Simulation summary

[r2SCAN+rVV10] MoCoPd3P5 [P21]: energy above competing phases = 88 meV/atom, states at Fermi level = 0.33 per eV per atom
[r2SCAN] Al₈Fe₄Sm [P1, no. 1]: volume = 15 Å³ per atom
[r2SCAN+U+rVV10] epsilon-Fe₂O₃: volume = 11 Å³ per atom; vs lab value: volume 10.56 Å³/atom (diffraction)
[r2SCAN] BaIr5B3 [C2/c]: density = 13.38 g/cm³, energy above competing phases = 75 meV/atom, cohesive energy = 6.58 eV/atom, states at Fermi level = 0.64 per eV per atom
[r2SCAN] Mn₂TiGeC [Cmcm, no. 63]: density = 6.47 g/cm³, energy above competing phases = 167 meV/atom, cohesive energy = 4.86 eV/atom, states at Fermi level = 0.55 per eV per atom
[PET-MAD, harmonic, on a structure that the potential relaxed and DFT didn't] Cu₅Te₂F [P3̄m1, no. 164]: lowest optical phonon at Γ (negative if imaginary) by a learned potential = -66 cm⁻¹, highest phonon at Γ without the LO shift by a learned potential = 490 cm⁻¹, lowest phonon among the waves that double the cell (negative if imaginary) by a learned potential = -63 cm⁻¹, most imaginary phonon (negative, or 0 if there is none) by a learned potential = -66 cm⁻¹, top of the phonon spectrum by a learned potential = 494 cm⁻¹
[r2SCAN] NaGeRuO₅ [C2/c, no. 15], (101̄) face: surface energy = 1.0 J/m²
[HSE06] Ag₂SrF₄ [P4/nmm, no. 129]: calculated least direct gap = 2.60 eV, calculated band gap with spin-orbit coupling = 2.40 eV
[r2SCAN+U] TiBeLiF₇ [R3, no. 146]: energy above competing phases = 25 meV/atom
[HSE06+D3] Te₂SO₇ [Pmn2₁, no. 31]: calculated band gap = 5.0 eV
[r2SCAN] GeBAsO6 [Cc]: density = 4.15 g/cm³, energy above competing phases = 66 meV/atom, cohesive energy = 5.09 eV/atom
[r2SCAN] Ti₂ZrN₄ [Pnma, no. 62]: calculated band gap = 0.2 eV